La1 Pt1 (Cmcm, No. 63)
functional: r²SCAN
cell parameter a: 3.989 angstrom
lattice parameter b: 11.18 angstrom
lattice constant c: 4.535 angstrom
crystal density: 10.97 g cm⁻³
avg. NN distance rNN: 3.051 angstrom
minimum distance between any two atoms: 3.051 angstrom
experimental value: a = 3.974, b = 11.037, c = 4.558 Å (on the paper's own axes)

Sn2 Sr1 Te3(0 1 0) (C2/m, No. 12), film thickness 13.7 Å
functional: N12
calculated Eg (direct): 0.322 eV

K2 Li2 Se1 Te1 (P4mm, No. 99), neutral Se vacancy, 48-atom cell, chemical potentials of the pure elements
functional: r²SCAN
energy of formation: 4.95 eV

Mo1 S4 Te2 W2 (Cm, No. 8)
functional: PET-OMat-S+D3(BJ) (machine-learned potential)
average volume per atom: 19.8 Å³/atom

Hf2ZrFe9 (R-3m), Mo substituting for Zr, 1 in 4
functional: r²SCAN
cell parameter a: 4.930 angstrom
lattice constant c: 23.85 angstrom
average distance from the dopant site to its 20 nearest neighbors: 3.077 angstrom
volume change per atom: -0.729 %

Mo1 N3 Ta2 (Pmc2_1, No. 26), neutral N vacancy (next to 2 Mo and 3 Ta), 24 atoms/cell
functional: r²SCAN
density of states within about 0.4 eV of the Fermi energy: 0.387 states/eV per atom

Co5Pd4Ni (P3m1)
functional: r²SCAN
density of states within about 0.4 eV of the Fermi energy: 0.878 states/eV per atom
spin polarization near the Fermi level: -67.38 %
largest single-site spin moment (m_max): 2.164 μ_B

In1 N1 Ti2 (R3m, No. 160), neutral H interstitial defect, 28-atom cell, chemical potentials of the pure elements
functional: HSE06
remark: doubtful: it includes the strain energy of another functional's geometry
energy of formation: -0.14 eV

CaYPd5Si2 (P4/mmm), La substituting for Y, 1 in 4
functional: HSE06
remark: doubtful: it includes the strain energy of another functional's geometry
ΔE_sub: 0.23 eV

Cu5 Ni4 (I4/mmm, No. 139)
functional: PBEsol+DMFT
maximum PM-phase persistent d-shell moment: 0.241 μ_B
largest instantaneous d-electron local moment: 0.996 μ_B
quasiparticle mass renormalization: 1.900

As4 Be1 Cd1 Si2 (I-4, No. 82)
functional: r²SCAN
cell parameter a: 5.599 angstrom
lattice constant c: 10.91 angstrom

Cl1 Cu1 In2 Se3(0 1 0) (Cm, No. 8), film thickness 10.2 Å
functional: HSE06
VBM depth below vacuum: 6.14 eV

Ge1 Sc2 Te4 (I-4m2, No. 119)
functional: r²SCAN
calculated Eg (direct): 0.518 eV

CuPtNi2Al4 (C2/m)
functional: PBEsol
average volume per atom: 12.7 Å³/atom

Hg1 Mg4 Pb1 Se4 Te2 (Cm, No. 8)
functional: r²SCAN
remark: doubtful: two programs disagree under PBEsol
hole effective mass mh* harmonically averaged over directions: 1.028 m₀

Hf4MoPd3 (P4/mmm), neutral Hf-on-Mo antisite, 32-atom cell, from the pure elements
functional: r²SCAN
energy of formation: 0.93 eV